Relaxed structures from a DFT study of Zr on Al's site in MgAl2O4 (Fd-3m)

They can include metastable forms and reference structures, such as a clean host or a free molecule. Learned potentials proposed many of the starting structures, and made any amorphous part.

A periodic cell (Al23Mg12O48Zr, charge +1), relaxed in r2SCAN with forces of up to 0.10 eV/Å left:
84
Lattice="-8.0847 -4.0424 4.0424 -4.0424 4.0424 8.0847 -4.0424 8.0847 -4.0424" pbc="T T T"
Al -4.007 6.132 -1.945
O -5.92 6.164 -1.923
O -9.964 3.957 -0.111
O -4.153 6.192 -0.069
O -5.965 7.96 -0.112
Al -2.021 2.023 0.007
Al -8.053 4.043 -0.029
Al -6.062 6.063 -0.001
O -3.925 1.906 0.115
O -6.158 4.165 0.112
O -7.97 5.937 0.071
Mg -7.063 1.007 1.015
Mg -11.139 5.035 0.986
Mg -7.051 9.123 0.965
O -3.927 0.105 1.911
O -10.193 1.931 1.931
O -2.133 1.908 1.915
O -7.972 4.127 1.88
Al -8.116 5.992 1.947
O -6.203 5.964 1.921
Al -2.023 0.003 2.02
Al -4.041 2.022 2.022
Al -6.057 4.039 2.022
O -8.229 7.938 1.991
O -8.171 -0.104 2.149
Al -10.037 0.03 2.09
O -5.948 2.133 2.127
O -4.153 3.939 2.13
O -10.014 6.156 2.11
O -12.236 3.956 2.161
Mg -5.055 -1.007 3.021
Mg -5.005 7.046 3.01
Mg -9.069 3.05 3.056
O -8.202 -1.917 3.923
O -4.155 2.135 3.928
O -5.948 3.927 3.932
O -8.233 6.029 3.89
O -10.135 7.938 3.893
O -9.975 -0.104 3.955
Al -8.082 0 4.043
Al -6.06 2.019 4.035
Al -4.036 4.041 4.037
Al -10.179 5.995 4.01
Zr -8.081 8.083 4.042
O -6.188 0.104 4.13
Al -12.154 4.042 4.071
O -7.964 1.917 4.16
O -10.245 4.129 4.152
O -12.054 5.937 4.154
O -6.03 8.234 4.189
O -7.932 10.136 4.194
Mg -11.109 1.007 5.062
Mg -7.049 5.011 5.076
Mg -11.159 9.124 5.074
O -7.996 0.103 5.937
O -3.931 4.158 5.95
O -10.202 5.966 5.921
Al -6.129 -0.028 5.997
O -6.162 1.886 5.963
O -12.012 4.167 5.967
Al -8.09 2.019 6.065
Al -10.102 4.04 6.067
Al -12.125 6.065 6.062
O -7.934 8.232 6.095
O -9.998 2.134 6.177
O -8.193 3.926 6.176
O -14.047 6.162 6.205
O -5.961 6.2 6.163
O -12.238 7.962 6.16
Mg -9.105 -1.007 7.069
Mg -5.073 3.072 7.052
Mg -9.114 7.046 7.12
O -8.197 2.136 7.97
O -9.996 3.938 7.971
O -12.194 6.191 7.97
Al -10.103 2.021 8.085
Al -8.089 4.042 8.089
Al -14.069 6.134 8.117
O -10.214 0.105 8.198
O -12.01 1.906 8.199
O -6.176 4.158 8.195
O -10.21 1.908 9.992
Al -10.106 0.003 10.102
Al -12.118 2.023 10.104

A periodic cell (Al23Mg12O48Zr, charge -1, atomic moments summing to 1.4 μB), relaxed in r2SCAN with forces of up to 0.34 eV/Å left:
84
Lattice="-8.0847 -4.0424 4.0424 -4.0424 4.0424 8.0847 -4.0424 8.0847 -4.0424" pbc="T T T"
Al -6.074 8.086 -2.007
O -5.935 6.184 -1.917
Al -3.973 6.161 -1.942
O -9.916 3.989 -0.146
Al -8.021 4.04 -0.067
O -6.007 7.97 -0.092
Al -2.015 2.025 -0.001
O -7.951 5.91 0.035
Al -6.062 6.06 -0.006
O -4.18 6.22 -0.043
O -3.926 1.911 0.106
O -6.12 4.152 0.076
Mg -7.08 1.023 1.008
Mg -11.174 4.953 0.951
Mg -7.1 9.097 1.036
O -7.939 4.087 1.816
O -3.939 0.111 1.909
O -2.141 1.913 1.913
O -6.19 5.939 1.902
Al -8.151 5.964 1.93
O -8.286 7.829 1.893
O -10.118 2.01 2.005
Al -4.04 2.024 2.019
Al -6.052 4.041 1.998
O -10.093 6.093 2.03
Al -10.026 0.09 2.097
O -5.939 2.132 2.13
O -4.144 3.936 2.13
O -8.143 -0.103 2.173
O -12.271 3.99 2.208
Mg -5.054 -1.015 3.036
Mg -9.028 3.143 3.096
Mg -5.091 7.065 3.066
O -8.368 5.792 3.755
O -10.238 7.827 3.839
O -8.198 -1.93 3.926
O -4.152 2.137 3.935
O -5.952 3.938 3.932
O -9.951 -0.104 3.98
Al -8.076 0.002 4.048
Al -6.06 2.026 4.048
Al -4.044 4.047 4.042
Al -10.193 5.963 3.974
O -6.2 0.114 4.119
Al -12.193 4.04 4.104
Zr -8.057 8.025 4.076
O -7.958 1.937 4.167
O -10.309 4.087 4.186
O -12.091 5.908 4.175
O -5.898 8.354 4.263
O -7.831 10.301 4.294
Mg -11.117 1.022 5.044
Mg -7.093 5.099 5.032
Mg -11.09 9.097 5.024
O -8.007 0.114 5.923
O -10.224 5.937 5.934
Al -6.122 -0.08 6.004
O -6.16 1.884 5.965
O -12.049 4.15 6.003
O -3.929 4.153 5.952
Al -8.076 2.025 6.065
Al -10.127 4.04 6.073
Al -12.131 6.059 6.062
O -12.217 7.97 6.12
Al -14.131 8.086 6.051
O -9.995 2.132 6.185
O -8.194 3.938 6.172
O -14.042 6.184 6.19
O -5.946 6.203 6.179
O -7.86 8.358 6.23
Mg -9.059 7.066 7.03
Mg -9.088 -1.015 7.072
Mg -5.033 3.016 7.093
O -12.167 6.219 7.945
O -8.19 2.137 7.972
O -9.994 3.935 7.981
Al -10.105 2.023 8.084
Al -8.082 4.047 8.081
O -10.216 0.111 8.186
O -12.017 1.911 8.199
O -6.172 4.154 8.195
Al -14.067 6.158 8.15
O -10.212 1.912 9.984
Al -12.127 2.025 10.11

A periodic cell (Al23Mg12O48Zr, charge -3, atomic moments summing to 1.3 μB), relaxed in r2SCAN:
84
Lattice="-8.0847 -4.0424 4.0424 -4.0424 4.0424 8.0847 -4.0424 8.0847 -4.0424" pbc="T T T"
Al -6.085 8.078 -2.003
O -5.936 6.19 -1.932
Al -3.933 6.177 -1.937
O -3.694 4.405 -1.755
O -9.913 3.991 -0.171
Al -7.991 4.028 -0.116
O -6.044 7.965 -0.103
Al -1.988 2.025 0.021
O -6.087 4.116 -0.006
O -7.948 5.89 -0.009
Al -6.057 6.028 -0.044
O -4.203 6.24 -0.04
O -3.916 1.92 0.11
Mg -7.115 1.035 0.993
Mg -11.171 4.91 0.953
Mg -7.12 9.062 1.084
O -7.902 4.063 1.74
O -6.174 5.886 1.817
O -3.948 0.116 1.905
O -2.138 1.912 1.925
Al -6.039 4.028 1.949
Al -8.148 5.957 1.898
O -8.337 7.802 1.864
Al -4.04 2.027 2.013
O -10.085 2.153 2.037
O -10.135 6.085 1.986
Al -9.992 0.107 2.131
O -5.935 2.127 2.12
O -4.131 3.932 2.122
O -8.098 -0.1 2.219
O -12.295 3.993 2.212
Mg -5.058 -1.004 3.046
Mg -8.982 3.295 3.143
Mg -5.267 7.05 3.144
O -8.466 5.629 3.658
O -10.264 7.801 3.783
O -4.148 2.14 3.94
O -5.958 3.949 3.923
O -8.152 -1.926 3.972
O -9.903 -0.101 4.026
Al -4.06 4.063 4.041
Al -10.226 5.957 3.98
Al -8.054 0.014 4.069
O -6.197 0.144 4.117
Al -6.063 2.053 4.052
Al -12.241 4.029 4.134
Zr -8 7.9 4.132
O -7.957 1.971 4.167
O -10.385 4.063 4.223
O -12.134 5.89 4.178
O -7.839 10.249 4.288
Mg -11.132 1.034 5.007
Mg -7.106 5.265 5.023
Mg -11.037 9.059 5.007
O -8.006 0.144 5.925
Al -6.113 -0.091 6.01
O -6.158 1.902 5.966
O -12.132 4.114 6.038
O -3.912 4.144 5.958
O -10.311 5.882 5.955
Al -14.128 8.076 6.04
Al -8.072 2.051 6.062
Al -10.176 4.026 6.087
Al -12.17 6.026 6.07
O -12.228 7.964 6.082
O -10.005 2.125 6.19
O -8.202 3.947 6.168
O -14.058 6.188 6.19
O -5.849 6.166 6.274
Mg -8.982 7.052 6.854
Mg -9.076 -1.003 7.066
Mg -5.026 3.009 7.099
O -12.167 6.239 7.923
O -8.183 2.139 7.978
O -10.002 3.93 7.994
Al -10.11 2.025 8.084
Al -8.083 4.063 8.064
O -10.22 0.115 8.176
O -12.015 1.919 8.208
O -6.166 4.145 8.212
Al -14.063 6.176 8.192
O -13.886 4.401 8.427
O -10.2 1.911 9.986
Al -12.103 2.024 10.137

A periodic cell (Al23Mg12O48Zr, atomic moments summing to 0.8 μB), relaxed in r2SCAN with forces of up to 0.35 eV/Å left:
84
Lattice="-8.0847 -4.0424 4.0424 -4.0424 4.0424 8.0847 -4.0424 8.0847 -4.0424" pbc="T T T"
Al -6.066 8.085 -2.016
Al -3.987 6.144 -1.933
O -5.93 6.175 -1.92
O -9.943 3.971 -0.123
O -5.979 7.966 -0.104
Al -2.017 2.021 0.001
Al -8.042 4.039 -0.042
O -7.96 5.916 0.048
Al -6.062 6.063 -0.001
O -4.164 6.212 -0.047
O -3.925 1.905 0.113
O -6.144 4.161 0.104
Mg -7.072 1.012 1.016
Mg -11.156 5.001 0.971
Mg -7.073 9.11 0.988
O -3.932 0.106 1.912
O -2.135 1.909 1.914
O -7.961 4.111 1.853
Al -8.137 5.982 1.934
O -6.193 5.952 1.918
O -8.244 7.862 1.904
O -10.148 1.952 1.97
Al -4.04 2.022 2.021
Al -6.057 4.043 2.015
Al -10.052 0.043 2.084
O -5.945 2.134 2.128
O -4.149 3.937 2.13
O -10.061 6.135 2.071
O -8.167 -0.109 2.153
O -12.247 3.973 2.187
Mg -5.055 -1.012 3.031
Mg -5.025 7.056 3.022
Mg -9.051 3.086 3.071
O -8.295 5.93 3.813
O -8.201 -1.924 3.924
O -4.156 2.138 3.929
O -5.951 3.933 3.932
O -10.191 7.884 3.887
O -9.967 -0.11 3.966
Al -8.082 0 4.043
Al -6.064 2.022 4.041
Al -4.04 4.043 4.041
Al -10.181 5.983 3.988
Zr -8.084 8.077 4.043
O -6.196 0.111 4.118
Al -12.166 4.045 4.084
O -7.965 1.925 4.161
O -10.266 4.114 4.164
O -12.068 5.925 4.166
O -5.975 8.286 4.197
O -7.871 10.234 4.271
Mg -7.078 5.056 5.05
Mg -11.111 1.012 5.052
Mg -11.14 9.113 5.062
O -7.999 0.11 5.932
O -10.202 5.955 5.929
Al -6.114 -0.041 6.001
O -6.163 1.888 5.96
O -12.019 4.165 5.981
O -3.93 4.154 5.952
Al -8.082 2.021 6.062
Al -10.106 4.043 6.068
Al -12.125 6.064 6.063
O -12.231 7.962 6.146
O -9.996 2.133 6.18
O -8.192 3.931 6.175
O -14.049 6.172 6.198
O -5.959 6.197 6.168
O -7.922 8.308 6.181
Mg -9.093 -1.012 7.069
Mg -5.045 3.03 7.077
Mg -9.093 7.059 7.096
O -8.194 2.136 7.97
O -9.994 3.937 7.976
O -12.181 6.203 7.96
Al -10.103 2.021 8.084
Al -8.083 4.042 8.086
Al -14.067 6.145 8.139
O -10.213 0.106 8.193
O -12.013 1.907 8.199
O -6.171 4.152 8.195
O -10.212 1.909 9.989
Al -10.1 -0.001 10.1
Al -12.126 2.022 10.107

A periodic cell (Al23Mg12O48Zr, charge -1, atomic moments summing to 1.3 μB), relaxed in r2SCAN with forces of up to 0.30 eV/Å left:
84
Lattice="-8.0847 -4.0424 4.0424 -4.0424 4.0424 8.0847 -4.0424 8.0847 -4.0424" pbc="T T T"
Al -6.062 8.088 -1.976
O -5.921 6.195 -1.872
Al -3.962 6.166 -1.907
O -9.872 4.008 -0.13
Al -2.018 2.004 0.004
Al -8.001 4.049 -0.041
Al -6.052 6.074 0.032
O -4.157 6.215 -0.017
O -5.992 7.98 -0.045
O -3.924 1.897 0.121
O -6.106 4.158 0.121
O -7.928 5.906 0.067
Mg -7.068 1.006 1.031
Mg -11.18 4.922 0.954
Mg -7.109 9.115 1.085
O -3.929 0.1 1.927
O -2.135 1.907 1.926
O -7.929 4.103 1.869
O -6.179 5.948 1.942
O -8.316 7.801 1.854
O -10.105 1.96 2.034
Al -4.033 2.012 2.038
Al -6.039 4.042 2.029
Al -8.142 5.969 1.967
Al -10.056 0.061 2.075
O -5.935 2.127 2.141
O -4.134 3.926 2.149
O -10.078 6.054 2.057
O -8.167 -0.127 2.157
O -12.262 4.004 2.259
Mg -5.035 -1.03 3.062
Mg -9.036 3.113 3.097
Mg -5.054 7.074 3.07
O -8.296 5.952 3.835
O -10.282 7.807 3.82
O -8.208 -1.947 3.925
O -4.153 2.126 3.946
O -5.946 3.924 3.944
O -9.978 -0.128 3.965
Al -8.1 -0.01 4.034
Al -6.067 2.009 4.049
Al -10.165 5.973 3.992
Zr -8.155 8.242 3.974
O -6.224 0.091 4.106
Al -4.033 4.029 4.064
Al -12.174 4.05 4.131
O -7.974 1.917 4.161
O -10.263 4.105 4.203
O -12.065 5.908 4.203
O -5.966 8.329 4.232
O -7.759 10.435 4.372
Mg -7.085 5.052 5.047
Mg -11.053 9.115 5.027
Mg -11.102 1.005 5.066
O -8.031 0.091 5.911
O -6.198 1.875 5.935
Al -6.155 -0.104 5.983
O -3.923 4.139 5.97
O -12.011 4.16 6.024
O -10.19 5.948 5.952
Al -8.085 2.01 6.066
Al -10.103 4.042 6.093
Al -12.1 6.075 6.08
O -12.176 7.981 6.141
Al -14.107 8.09 6.07
O -9.993 2.127 6.198
O -8.189 3.925 6.185
O -14.001 6.198 6.209
O -5.968 6.195 6.164
O -7.9 8.325 6.155
Mg -9.076 -1.034 7.097
Mg -5.024 2.948 7.106
Mg -9.06 7.075 7.074
O -8.186 2.126 7.98
O -9.984 3.927 7.999
O -12.146 6.217 7.974
Al -10.095 2.014 8.1
Al -8.07 4.03 8.099
O -10.204 0.102 8.204
O -12.011 1.898 8.21
O -6.162 4.137 8.208
Al -14.039 6.168 8.166
O -10.204 1.91 9.998
Al -12.127 2.006 10.115

A periodic cell (Al23Mg12O48Zr, charge -2, atomic moments summing to 1.8 μB), relaxed in r2SCAN with forces of up to 0.21 eV/Å left:
84
Lattice="-8.0847 -4.0424 4.0424 -4.0424 4.0424 8.0847 -4.0424 8.0847 -4.0424" pbc="T T T"
O -5.936 6.174 -1.938
Al -3.954 6.15 -1.949
O -3.716 4.36 -1.771
O -9.936 3.974 -0.161
Al -8.015 4.03 -0.099
O -6.033 7.962 -0.114
Al -1.995 2.029 0.013
O -6.108 4.13 0.02
O -7.959 5.9 0.007
Al -6.062 6.037 -0.036
O -4.199 6.234 -0.048
O -3.92 1.92 0.105
Mg -7.11 1.032 0.996
Mg -11.163 4.938 0.962
Mg -7.112 9.072 1.045
O -7.923 4.079 1.764
O -6.184 5.907 1.842
O -3.948 0.115 1.902
O -2.14 1.911 1.918
Al -8.148 5.97 1.908
O -8.305 7.836 1.915
Al -2.041 -0.009 2.028
Al -4.043 2.029 2.011
O -10.107 2.11 2.016
Al -6.048 4.034 1.963
O -10.112 6.104 2.012
Al -9.988 0.116 2.136
O -5.94 2.132 2.122
O -4.139 3.937 2.12
O -8.102 -0.097 2.22
O -12.286 3.974 2.189
Mg -5.062 -1.003 3.038
Mg -8.999 3.242 3.125
Mg -5.198 7.058 3.108
O -8.427 5.693 3.699
O -10.214 7.835 3.817
O -4.151 2.144 3.935
O -5.957 3.952 3.925
O -8.166 -1.932 3.958
O -9.903 -0.097 4.022
Al -4.056 4.061 4.038
Al -10.218 5.969 3.977
Al -8.048 0.009 4.076
O -6.187 0.139 4.13
Al -6.06 2.048 4.053
Al -12.225 4.031 4.111
O -7.952 1.967 4.172
O -10.362 4.079 4.202
O -12.119 5.9 4.166
Zr -7.974 7.872 4.155
O -7.866 10.173 4.26
Mg -11.129 1.032 5.013
Mg -7.09 5.187 5.035
Mg -11.079 9.072 5.014
O -7.994 0.139 5.937
O -10.284 5.905 5.942
Al -6.099 -0.066 6.025
O -6.15 1.905 5.975
O -12.105 4.129 6.017
O -3.922 4.149 5.954
Al -8.072 2.048 6.064
Al -10.162 4.034 6.077
Al -12.162 6.036 6.064
O -12.239 7.961 6.093
O -10.003 2.131 6.184
O -8.2 3.952 6.168
O -14.064 6.173 6.189
O -5.882 6.188 6.242
Mg -9.017 7.059 6.925
Mg -9.086 -1.002 7.062
Mg -5.025 3.023 7.1
O -12.173 6.233 7.927
O -8.189 2.143 7.974
O -10.004 3.936 7.986
Al -10.112 2.028 8.082
Al -8.087 4.061 8.068
O -10.222 0.114 8.178
O -12.02 1.92 8.205
O -6.17 4.15 8.202
Al -14.074 6.151 8.17
O -13.899 4.359 8.406
O -10.206 1.91 9.984
Al -10.097 -0.009 10.084
Al -12.111 2.028 10.13

A periodic cell (Al51Mg26O104Zr, charge +1), relaxed in r2SCAN:
182
Lattice="12.1271 4.0424 0 4.0424 0 12.1271 0 -12.1271 4.0424" pbc="T T T"
Mg 9.095 1.006 1.009
O 1.908 -2.128 1.915
O 9.993 -2.126 1.912
O 4.146 0.074 1.882
O 12.234 0.121 1.923
Al 2.022 -4.034 2.027
Al 8.085 -2.017 2.019
Al 6.065 -0.011 2.017
Al 12.122 2.026 2.028
O 3.934 -4.146 2.134
O 6.176 -1.914 2.129
O 7.971 -0.104 2.132
O 10.205 2.128 2.132
Mg 7.082 -5.044 3.029
Mg 3.031 -1.022 3.033
Mg 11.111 -1.005 3.031
O 6.181 -8.206 3.934
O 12.006 -5.954 3.92
O 3.928 -5.946 3.932
O 2.133 -4.15 3.941
O 10.201 -4.152 3.917
O 7.975 -1.912 3.93
O 6.176 -0.115 3.926
O 12.001 2.123 3.936
Al 8.091 -8.089 4.039
Al 2.016 -6.059 4.031
Al 10.098 -6.066 4.033
Al 4.044 -4.036 4.039
Al 12.098 -4.036 4.011
Al 6.068 -2.025 4.04
Al 8.086 -0.007 4.045
Al 10.098 2.011 4.043
O 4.147 -10.247 4.118
O 1.881 -7.98 4.113
O 9.996 -7.975 4.149
O 12.236 -2.123 4.147
O 1.878 0.074 4.148
O 8.187 -6.175 4.152
O 5.957 -3.936 4.156
O 4.157 -2.129 4.154
O 9.991 0.106 4.155
O 8.192 1.904 4.163
Mg 0.979 -11.147 5.022
Mg 5.082 -7.047 5.005
Mg 9.099 -3.027 5.047
Mg 13.132 1.015 5.048
Mg 5.081 0.963 5.082
O 8.196 -7.969 5.948
O 9.996 -6.176 5.945
O 12.201 -3.938 5.92
Al 4.007 -10.187 5.983
O 5.923 -10.212 5.961
O 3.891 -8.236 6.027
Al 1.94 -8.119 5.98
O 1.918 -6.204 5.956
O 4.162 -3.927 5.951
O 5.956 -2.124 5.952
O 8.188 0.111 5.957
O 9.998 1.907 5.957
O 2.104 -10.022 6.148
Al 10.103 -8.088 6.06
Al 8.096 -6.059 6.058
Al 6.073 -4.029 6.062
Al 4.043 -2.021 6.064
Al 12.117 -2.017 6.054
Al 10.107 0 6.064
Al 8.096 2.017 6.073
Al 14.14 4.029 6.065
O 12.006 -8.199 6.179
O 6.17 -5.958 6.204
O 7.98 -4.15 6.164
O 2.129 -1.918 6.175
O 10.215 -1.907 6.17
O 3.923 -0.115 6.176
O 12.025 -0.111 6.17
Mg 7.122 -9.123 7.048
Mg 3.006 -5.005 7.046
Mg 11.105 -5.056 7.068
Mg 7.081 -1.015 7.079
O 3.89 -10.143 7.934
O 1.984 -8.237 7.932
O 10.198 -8.206 7.976
O 8.014 -5.924 7.979
O 6.207 -4.117 7.98
O 3.929 -1.913 7.974
O 12.021 -1.903 7.964
O 10.221 -0.106 7.972
Al 1.939 -10.187 8.05
Zr 4.043 -8.085 8.084
Al 12.094 -8.11 8.095
Al 6.147 -5.983 8.12
Al 8.118 -4.017 8.075
Al 10.115 -2.011 8.084
Al 4.041 -0.007 8.088
Al 12.127 0.008 8.082
Al 14.145 2.026 8.088
O 6.101 -7.933 8.238
O 12.199 -6.203 8.191
O 4.196 -6.028 8.236
O 10.014 -3.921 8.194
O 8.211 -2.123 8.191
O 5.953 0.108 8.187
O 14.038 0.115 8.201
O 12.238 1.912 8.197
Mg 9.107 -7.072 9.102
Mg 5.055 -3.02 9.095
Mg 13.091 -3.003 9.122
Mg 9.101 1.005 9.096
O 12.232 -7.977 10.006
O 14.043 -6.169 9.966
O 5.981 -6.148 10.023
O 8.206 -3.928 9.991
O 10.008 -2.128 9.995
O 4.151 0.104 9.994
O 12.242 0.104 9.995
O 14.036 1.914 9.998
O 4.195 -7.933 10.143
Al 12.116 -6.068 10.111
Al 10.109 -4.039 10.109
Al 8.091 -2.025 10.1
Al 6.064 -0.008 10.101
Al 14.149 0.012 10.11
Al 12.128 2.017 10.108
O 6.168 -9.966 10.214
Al 6.145 -8.05 10.19
Al 4.079 -5.982 10.186
O 10.217 -5.951 10.225
O 12.017 -4.158 10.221
O 3.941 -4.116 10.245
O 6.178 -1.914 10.213
O 14.29 -1.915 10.209
O 7.979 -0.121 10.204
O 10.221 2.126 10.215
O 8.011 -8.189 10.251
Mg 11.114 -9.1 11.123
Mg 7.106 -5.022 11.149
Mg 11.118 -1.006 11.118
Mg 15.156 3.03 11.115
Mg 3.003 -9.123 11.165
O 7.977 -10.004 12.023
O 14.256 -8.191 12.014
O 12.025 -5.951 12.018
O 10.216 -4.152 12.02
O 7.979 -1.924 12.007
O 6.176 -0.119 12.009
O 14.253 -0.109 12.016
O 12.015 2.126 12.023
Al 6.069 -10.11 12.14
O 6.204 -8.189 12.057
Al 10.114 -6.062 12.137
O 3.939 -5.922 12.052
Al 12.122 -4.038 12.13
Al 6.065 -2.021 12.128
Al 14.147 -2.014 12.137
Al 8.092 -0.028 12.1
Al 10.109 2.013 12.117
O 4.158 -10.224 12.238
Al 8.114 -8.091 12.159
Al 4.036 -4.014 12.155
O 5.952 -3.923 12.247
O 14.032 -3.922 12.235
O 4.15 -2.118 12.248
O 12.24 -2.126 12.23
O 10.003 0.109 12.238
O 10.011 -7.975 12.252
O 8.207 -6.173 12.25
Mg 13.13 -7.083 13.14
Mg 9.099 -3.031 13.14
Mg 5.055 -7.069 13.151
O 5.95 -10.224 14.039
O 10.004 -6.172 14.05
O 12.233 -3.926 14.033
Al 4.037 -10.112 14.146
O 8.209 -7.973 14.055
Al 14.138 -4.042 14.141
O 3.919 -8.196 14.242
Al 10.118 -8.086 14.155
Al 8.091 -6.057 14.152
O 14.251 -5.955 14.247
O 12.022 -8.201 14.264
O 6.177 -5.944 14.258
Mg 7.073 -9.1 15.146

A periodic cell (Al51Mg26O104Zr, charge -1, atomic moments summing to 1.3 μB), relaxed in r2SCAN:
182
Lattice="12.1271 4.0424 0 4.0424 0 12.1271 0 -12.1271 4.0424" pbc="T T T"
Mg 9.071 1.014 1.019
O 4.159 0.019 1.811
O 1.913 -2.109 1.93
O 9.99 -2.131 1.912
O 12.234 0.14 1.937
Al 2.025 -4.021 2.038
Al 8.086 -2.021 2.022
Al 6.059 -0.011 2.007
Al 12.118 2.033 2.043
O 3.94 -4.141 2.141
O 6.184 -1.917 2.134
O 7.969 -0.113 2.137
O 10.191 2.123 2.137
Mg 7.085 -5.039 3.042
Mg 3.039 -0.967 3.046
Mg 11.106 -0.998 3.024
O 6.176 -8.202 3.945
O 11.988 -5.959 3.897
O 3.935 -5.946 3.944
O 10.198 -4.153 3.901
O 2.134 -4.147 3.941
O 7.971 -1.909 3.934
O 6.16 -0.104 3.933
O 11.973 2.108 3.947
Al 2.018 -6.065 4.037
Al 10.093 -6.069 4.028
Al 12.099 -4.033 4.002
Al 6.058 -2.009 4.045
Al 10.073 2.006 4.044
O 4.156 -10.289 4.077
Al 8.08 -8.091 4.051
O 1.862 -7.971 4.093
Al 4.044 -4.034 4.053
O 12.231 -2.11 4.136
Al 8.065 -0.001 4.052
O 9.989 -7.984 4.151
O 8.19 -6.18 4.152
O 5.954 -3.923 4.152
O 4.148 -2.123 4.152
O 1.805 0.022 4.162
O 9.978 0.101 4.154
O 8.176 1.904 4.167
Mg 0.931 -11.193 4.978
Mg 9.115 -3.017 5.036
Mg 5.025 1.077 5.03
Mg 5.044 -7.082 5.067
Mg 13.138 1.019 5.05
O 5.933 -10.242 5.93
O 1.917 -6.204 5.949
O 9.996 -6.18 5.94
O 12.186 -3.929 5.892
O 5.954 -2.122 5.948
Al 3.962 -10.211 5.968
O 3.845 -8.334 5.951
Al 1.955 -8.162 5.989
O 8.176 -7.98 5.959
O 4.158 -3.927 5.958
Al 12.135 -2.023 6.05
O 8.195 0.105 5.962
O 9.992 1.897 5.961
O 2.017 -10.067 6.056
Al 10.079 -8.094 6.069
Al 8.089 -6.056 6.065
O 7.995 -4.137 6.138
Al 6.078 -4.03 6.062
Al 4.044 -2.012 6.06
Al 10.109 -0.002 6.063
Al 8.089 2.021 6.088
Al 14.128 4.032 6.06
O 11.975 -8.21 6.184
O 6.181 -5.938 6.191
O 2.131 -1.918 6.179
O 10.228 -1.902 6.167
O 3.928 -0.104 6.164
O 12.028 -0.109 6.167
Mg 7.038 -9.102 7.1
Mg 3.058 -5.074 7.089
Mg 11.128 -5.061 7.06
Mg 7.073 -1.012 7.073
O 3.741 -10.379 7.784
O 1.911 -8.335 7.881
Al 1.924 -10.212 8.003
O 10.169 -8.217 7.985
O 8.047 -5.881 7.964
O 6.249 -4.08 7.964
O 3.937 -1.912 7.971
O 12.042 -1.907 7.966
O 10.239 -0.107 7.973
Zr 4.089 -8.179 8.13
Al 12.063 -8.124 8.113
Al 8.137 -4.006 8.055
Al 10.137 -2.011 8.081
Al 4.042 0 8.069
Al 12.147 0.001 8.077
Al 14.155 2.018 8.081
O 12.158 -6.239 8.199
Al 6.143 -5.967 8.156
O 10.036 -3.912 8.182
O 8.231 -2.112 8.175
O 5.952 0.105 8.191
O 14.053 0.11 8.194
O 12.244 1.909 8.193
O 6.233 -7.815 8.315
O 4.287 -5.919 8.325
Mg 9.075 -7.064 9.102
Mg 5.049 -3.052 9.082
Mg 13.161 -3.041 9.081
Mg 9.117 0.992 9.108
O 12.204 -7.991 10.03
O 14.013 -6.196 9.976
O 8.231 -3.917 9.981
O 10.02 -2.125 9.985
O 4.144 0.101 9.987
O 12.248 0.11 9.988
O 14.035 1.916 9.991
O 6.055 -6.076 10.094
Al 12.114 -6.076 10.104
Al 10.127 -4.036 10.099
Al 8.093 -2.033 10.081
Al 6.059 -0.02 10.09
Al 14.155 0.008 10.114
Al 12.132 2.021 10.104
Al 6.159 -7.998 10.206
Al 4.12 -5.968 10.181
O 10.209 -5.948 10.229
O 12.028 -4.153 10.212
O 6.173 -1.931 10.199
O 14.282 -1.896 10.221
O 7.978 -0.141 10.186
O 10.23 2.131 10.212
O 6.199 -9.969 10.25
O 8.046 -8.192 10.296
O 4.271 -7.815 10.275
O 3.931 -4.078 10.285
Mg 3.054 -9.101 11.083
Mg 11.095 -9.111 11.137
Mg 11.146 -1.022 11.103
Mg 15.15 3.024 11.11
Mg 7.153 -4.976 11.19
O 7.999 -10.014 12.049
O 14.257 -8.199 12.014
O 12.019 -5.947 12.019
O 10.223 -4.142 12.018
O 7.982 -1.946 11.983
O 6.173 -0.138 11.986
O 14.233 -0.092 12.03
O 12.016 2.128 12.013
Al 6.079 -10.104 12.142
O 6.243 -8.191 12.096
Al 10.119 -6.055 12.145
O 3.931 -5.874 12.086
Al 12.136 -4.039 12.119
Al 6.066 -2.021 12.129
Al 14.159 -2.01 12.129
Al 8.105 -0.048 12.075
Al 10.105 2.003 12.118
O 4.157 -10.219 12.233
Al 8.127 -8.094 12.181
Al 4.027 -3.999 12.169
O 14.046 -3.932 12.219
O 12.248 -2.132 12.236
O 10.026 0.089 12.209
O 10.022 -7.97 12.276
O 8.225 -6.164 12.276
O 5.956 -3.904 12.268
O 4.148 -2.102 12.263
Mg 5.056 -7.061 13.128
Mg 13.13 -7.082 13.127
Mg 9.104 -3.022 13.145
O 5.948 -10.233 14.043
O 12.238 -3.931 14.03
Al 4.033 -10.11 14.13
O 8.218 -7.971 14.078
O 10.013 -6.165 14.062
Al 14.143 -4.047 14.123
O 3.919 -8.193 14.229
Al 10.121 -8.077 14.175
Al 8.097 -6.057 14.17
O 14.244 -5.958 14.239
O 12.025 -8.195 14.267
O 6.18 -5.937 14.259
Mg 7.07 -9.104 15.164
